DFT results

formula  space group  system  functional  remark  result  experimental value
triclinic ordered In₀.₅Al₀.₂₅Ga₀.₂₅Se  P1  +0.8% (001) biaxial strain  DFT-PBEsol  -  total energy per atom referenced to zero strain 0.677 meV per atom; mean in-plane normal stress in the tension-positive convention 0.512 GPa  -
orthorhombic BRu  Immm  -  DFT (r2SCAN)  -  calculated electronic band gap 0.00 eV  -
rhombohedral Cl₂CuK  R3̄m  -1% (0001) biaxial strain  DFT (r2SCAN)  -  unit-cell parameter a 4.726 Å; unit cell dimension c 21.66 Å; crystallographic density Dx 2.063 g cm⁻³; average nearest-neighbor distance ⟨dNN⟩ 2.350 Å; smallest first-neighbour distance of copper 2.092 Å; longest Cu bond length in the first coordination shell 2.092 Å  -
tetragonal ordered AgSi₀.₅Sn₀.₅  P4/mmm  -  hybrid DFT (HSE06)  -  average DOS within approximately ±0.2 eV of the Fermi level 0.313 states/eV per atom  -
trigonal Ir₂Si₂W  P3̄m1  -  DFT (r2SCAN)  -  volume 14.8 Å³ per atom  -
Li2PbGeSe2S2  Fmm2  -  hybrid DFT (HSE06)  -  lowest zone-center optical phonon frequency (negative if imaginary) -47.60 1/cm  -
SrPd2Pt2Ag  Imm2  -  WC  doubtful: it includes the strain energy of another functional's geometry  formation enthalpy -0.37 eV atom⁻¹  -
tetragonal Cd₂CuTi₂Zr  I4/mmm  -  MACE-MPA-0 (machine-learned potential)  without LO-TO splitting  highest Γ-point phonon frequency 199 1/cm  -
hexagonal CuTa  P6̄m2  -  hybrid DFT (HSE06)  -  calculated electronic band gap 0.00 eV  -
cubic AlAuTi  F4̄3m  -  rSCAN  -  hole eff. mass (directional harmonic avg.) 1.665 m_e  -
MgCd3S2Te2  P3m1  -  HSE12s  -  calculated electronic band gap 1.03 eV  -
tetragonal Ca₂IrLa₂  P4/mmm  -  DFT-PBEsol  -  volume 35.5 Å³ per atom  -
orthorhombic ordered Mo₀.₅W₁.₅Ta  Cmm2  -  PBEsol+DMFT  -  calculated electronic band gap 0.00 eV  -
rhombohedral PtW₄  R3̄m  -  DFT (LDA)  doubtful: it includes the strain energy of another functional's geometry  formation enthalpy 0.16 eV atom⁻¹  -
rhombohedral BeS₄Zn₃  R3m  -  r²SCAN+D3(BJ)  -  average high-frequency dielectric constant 5.297; mean long-wavelength refractive index 2.302; optical birefringence (extraordinary minus ordinary) 0.016  -
rhombohedral LaFeO3  R-3c  -  DFT (r2SCAN)  -  magnetization M 0.99 μB per atom  LaFeO3 (orthorhombic perovskite, Pnma): saturation moment per atom = 0.0088 μB (single crystal, in a saturating field, weak ferromagnetic moment of canted antiferromagnet, bulk)
orthorhombic ordered Ba₀.₅Ca₀.₅Au₂Si₂  Cmmm  -  DFT-PBEsol  -  average DOS within approximately ±0.4 eV of the Fermi level 0.341 states/eV per atom; Hill shear modulus 40.30 GPa; Young's modulus (Voigt–Reuss–Hill average) 106.3 GPa; ω_max(Γ) of the simulation cell 396.1 1/cm; ΔH_mix relative to CaAu₂Si₂ (I4/mmm) and BaAu₂Si₂ (I4/mmm) 11.38 meV per atom; Poisson's ratio (Hill) 0.319  -
Al5AsSb4  R3m  -  mBEEF  -  electron effective mass m* 0.16 m_e  -
cubic NbTiVW  F4̄3m  +1.5% (001) biaxial strain  vdW-DF3-opt2  without LO-TO splitting  highest Γ-point phonon frequency 234 1/cm  -
orthorhombic Cu₂GeTe₃  Imm2  -  DFT (LDA)  -  volume 25.6 Å³ per atom  -
hexagonal ordered Mg₀.₅Cd₀.₅I  P6₃/mmc  -  DFT (r2SCAN)  -  crystallographic density Dx 3.758 g cm⁻³; average nearest-neighbor distance ⟨dNN⟩ 3.223 Å; unit-cell parameter a 4.131 Å; average Cd-site bond length (8 nearest neighbors) 4.137 Å  -
D022 NbPd₃  I4/mmm  -  hybrid DFT (HSE06)  -  lowest zone-center optical phonon frequency (negative if imaginary) 142.7 1/cm  -
monoclinic Hg₃STe₂  Cc  -  Stillinger-Weber (force field)  -  K0 49 GPa  -
CuF3  C2/m  -1.6% biaxial strain in the (001) plane  r²SCAN+rVV10  -  highest spin magnetic moment among all atomic sites 1.206 μB; total energy per atom referenced to zero strain 3.006 meV per atom; mean in-plane normal stress in the tension-positive convention -2.591 GPa  -
orthorhombic Au₃BMg  Amm2  same cell size and shape as MgRh₃B  hybrid DFT (HSE06)  -  average DOS within approximately ±0.2 eV of the Fermi level 0.374 states/eV per atom  -
CaGeC  P4/nmm  -  SCAN  -  average DOS within approximately ±0.2 eV of the Fermi level 0.233 states/eV per atom  -
tetragonal AsYZr  I4/mmm  -  WC  -  average DOS within approximately ±0.4 eV of the Fermi level 0.835 states/eV per atom  -
Cu2ZnSnS4  I-4  +3% uniaxial strain along [001]  DFT-PBEsol  without LO-TO splitting  highest Γ-point phonon frequency 337 1/cm  unstrained Cu2ZnSnS4 (I-4): highest zone-centre phonon = 352 cm⁻¹ (single crystal, polarised Raman scattering)
Ti  Fddd  -  vdW-DF-cx  -  average DOS within approximately ±0.2 eV of the Fermi level 2.083 states/eV per atom; ⟨vF⟩ 2.320 10⁵ m/s  -
orthorhombic CHfTi₂  Cmmm  -  DFT-PBEsol  -  K0 137 GPa  -
hexagonal PdSiSr  P6₃/mmc  -  PET-MAD-S 1.6 (machine-learned potential)  -  volume 23.6 Å³ per atom  -
tetragonal Au₃TaZn₂  P4/mmm  same cell size and shape as TaCu₃Zn₂  hybrid DFT (HSE06)  -  calculated electronic band gap 0.00 eV  -